Simulation summary

| Compound | Space group | Case | Method | Remark | Result | experiment |
|---|---|---|---|---|---|---|
| InAlAs2 | Amm2 | - | r²SCAN+SOC | - | density of states N(E) averaged over approximately E_F ± 0.4 eV 0.312 states/eV per atom | - |
| hexagonal CaLaPt₄In₂ | P-6m2, no. 187 | - | PBEsol+SOC | - | density of states N(E) averaged over approximately E_F ± 0.4 eV 0.447 states/eV per atom | - |
| orthorhombic YNiO₃ | - | - | DFT-LDA | - | density of states N(E) averaged over approximately E_F ± 0.4 eV 0.348 states/eV per atom; DOS spin polarization near E_F -6.06 %; highest spin moment of any atom 0.497 μ_B | YNiO3 (monoclinic distorted perovskite, insulating state, P21/c): ordered moment = 1.4 μB (powder, for Ni) |
| orthorhombic V₂W₂CN₃ | Fmm2, no. 42 | - | AM05 | - | density of states N(E) averaged over approximately E_F ± 0.4 eV 0.307 states/eV per atom | - |
| tetragonal TiPd₆In | P4/mmm, no. 123 | - | HSE06 hybrid DFT | - | density of states N(E) averaged over approximately E_F ± 0.4 eV 0.253 states/eV per atom | - |
| orthorhombic ScCo₄Al₈ | Immm, no. 71 | - | DFT (PBEsol) | doubtful: it relaxed to a cell whose proportions differ from the given one's by over 8% | density of states N(E) averaged over approximately E_F ± 0.4 eV 0.701 states/eV per atom | - |
| rhombohedral Y₂SnC | R-3m, no. 166 | neutral carbon vacancy defect, 28-atom cell | r²SCAN+SOC | - | density of states N(E) averaged over approximately E_F ± 0.4 eV 0.363 states/eV per atom | - |
| cubic AgCu₂ | Fd-3m, no. 227 | - | BEEF-vdW | - | density of states N(E) averaged over approximately E_F ± 0.4 eV 0.285 states/eV per atom | - |
| tetragonal Fe₁₃Co₃ | P4/mmm, no. 123 | - | r2SCAN meta-GGA | - | density of states N(E) averaged over approximately E_F ± 0.4 eV 0.551 states/eV per atom; DOS spin polarization near E_F -48.66 %; highest spin moment of any atom 2.836 μ_B | - |
| orthorhombic AuAg₁₄Zn | Amm2, no. 38 | neutral hydrogen interstitial, 32-atom cell | vdW-DF2 | - | density of states N(E) averaged over approximately E_F ± 0.4 eV 0.250 states/eV per atom | - |
| PdNb2S6 | C2/m | Mo substituting for Nb, 1 in 6 | HISS | - | density of states N(E) averaged over approximately E_F ± 0.4 eV 0.116 states/eV per atom | - |
| tetragonal La₂Rh₄AlGe₃ | P-4m2, no. 115 | neutral interstitial aluminum, 30-atom cell | OFR2 | - | density of states N(E) averaged over approximately E_F ± 0.4 eV 0.526 states/eV per atom | - |